In₄RhIr₃ [#139], neutral vacant Ir site (8-fold site), 32-atom cell by PBEsol => density of states within about 0.4 eV of the Fermi level 0.483 states/eV per atom
WMoV₄Ti₂Si₄ [#8] by r2SCAN+SOC => density of states within about 0.4 eV of the Fermi level 0.666 states/eV per atom
MgSr₂Ba [#99] by HISS+SOC => density of states within about 0.4 eV of the Fermi level 0.989 states/eV per atom
moncheite (PtTe₂), Ag on the Pt site, 1 in 9 by PBEsol => density of states within about 0.4 eV of the Fermi level 0.420 states/eV per atom
Hf₂TiCr₂N₅ [#166], neutral antisite Hf on the Ti sublattice, 40-atom cell by PBEsol => density of states within about 0.4 eV of the Fermi level 0.422 states/eV per atom, spin polarisation near the Fermi level 17.00 %, net spin moment of the cell 19.2 μB, largest spin moment on one atom 2.117 μB
L10 AlTi, vanadium on the Ti site, 1 in 16 by r2SCAN+rVV10 => density of states within about 0.4 eV of the Fermi level 0.781 states/eV per atom
GaSc₄N₃ [#194], W on the Sc site (3-fold site), 12.5% W by WC => density of states within about 0.4 eV of the Fermi level 0.302 states/eV per atom
triclinic CuWO4 [P-1] by PBEsol (remark: not the ground state) => density of states within about 0.4 eV of the Fermi level 0.209 states/eV per atom, spin polarisation near the Fermi level -23.87 %, largest spin moment on one atom 0.607 μB; vs observed: ordered moment 0.67 μB (triclinic cuproscheelite, for Cu)
RhIr₂Nb [#123] by WC => density of states within about 0.4 eV of the Fermi level 0.477 states/eV per atom
Al₂Ti₆P [#189], neutral antisite Al on the Ti sublattice (14-fold site), 54-atom cell by r2SCAN => density of states within about 0.4 eV of the Fermi level 0.808 states/eV per atom
cubic ReO₃, S on the O site, 1 in 24 by PBEsol => density of states within about 0.4 eV of the Fermi level 0.262 states/eV per atom
CrCoAs₂(1 0 0) [#31], 3.5 Å film by LDA => density of states within about 0.4 eV of the Fermi level 1.150 states/eV per atom, spin polarisation near the Fermi level 1.86 %, largest spin moment on one atom 1.999 μB
MoHf₂C₂N [#44] by r2SCAN+SOC => density of states within about 0.4 eV of the Fermi level 0.338 states/eV per atom
RuNiCaGe₂ [#119], Mo on the Ru site, 1 in 5 by WC => density of states within about 0.4 eV of the Fermi level 0.468 states/eV per atom
CoIr₃Si₂ [#26], neutral vacant Ir site (next to 8 Ir and 5 Si), 24-atom cell by LDA => density of states within about 0.4 eV of the Fermi level 0.786 states/eV per atom, spin polarisation near the Fermi level -8.41 %, net spin moment of the cell 1.603 μB, largest spin moment on one atom 0.428 μB
V14PdIr [Pm-3m] by mBEEF (remark: doubtful: the average over energy may be far from the value at the Fermi level itself, and can even change the other way) => density of states within about 0.4 eV of the Fermi level 1.169 states/eV per atom
BaSbAs₂ [#12], Bi on the Sb site, 1 in 8 by HSE06 => density of states within about 0.4 eV of the Fermi level 0.047 states/eV per atom
MnHf [#227], Mo on the Hf site, 1 in 12 by LDA => density of states within about 0.4 eV of the Fermi level 1.323 states/eV per atom, net spin moment of the cell 0.001 μB, largest spin moment on one atom 0.000 μB
Rh₄SrSi₃ [#123] by HSE06 => density of states within about 0.4 eV of the Fermi level 0.296 states/eV per atom
In₄CuCa [#11] by mBEEF => density of states within about 0.4 eV of the Fermi level 0.287 states/eV per atom
Ga₄IrRu₂Sr [#166] by HSEsol => density of states within about 0.4 eV of the Fermi level 0.390 states/eV per atom
Al₅ZnSc₆ [#65], neutral vacant Sc site (14-fold site), 36-atom cell by HSE06 => density of states within about 0.4 eV of the Fermi level 0.378 states/eV per atom
Sc₄Y₂AsS₅ [#1] by vdW-DF2 => density of states within about 0.4 eV of the Fermi level 0.525 states/eV per atom
PtCuCaGe₂ [#119], neutral antisite Pt on the Ge sublattice, 25-atom cell by r2SCAN => density of states within about 0.4 eV of the Fermi level 0.409 states/eV per atom
Ca4Ga2N [I41/amd] by PBEsol => density of states within about 0.4 eV of the Fermi level 0.381 states/eV per atom, shear modulus (Hill average) 34.01 GPa, Young's modulus (Hill average) 82.79 GPa, elastic constant C11 96.01 GPa, elastic constant C12 33.59 GPa, elastic constant C13 27.17 GPa
Mo₂TiHfN₂ [#6] by MS-B86bl => density of states within about 0.4 eV of the Fermi level 0.439 states/eV per atom
GaNi₂Sc [#225], neutral vacant Sc site, 32-atom cell by LDA => density of states within about 0.4 eV of the Fermi level 0.722 states/eV per atom
InAg₃La₃ [#2] by r2SCAN => density of states within about 0.4 eV of the Fermi level 0.995 states/eV per atom
InAg₆Sb [#139] by HSE06 => density of states within about 0.4 eV of the Fermi level 0.211 states/eV per atom
Ga₃Au₄Ba₂Sb [#115] by PBEsol => density of states within about 0.4 eV of the Fermi level 0.501 states/eV per atom
Au₂Ba₈P [#12] by MS-PBEl => density of states within about 0.4 eV of the Fermi level 1.089 states/eV per atom
RhMnHf₂ [#123], neutral antisite Mn on the Rh sublattice, 32-atom cell by HSE06 => density of states within about 0.4 eV of the Fermi level 0.210 states/eV per atom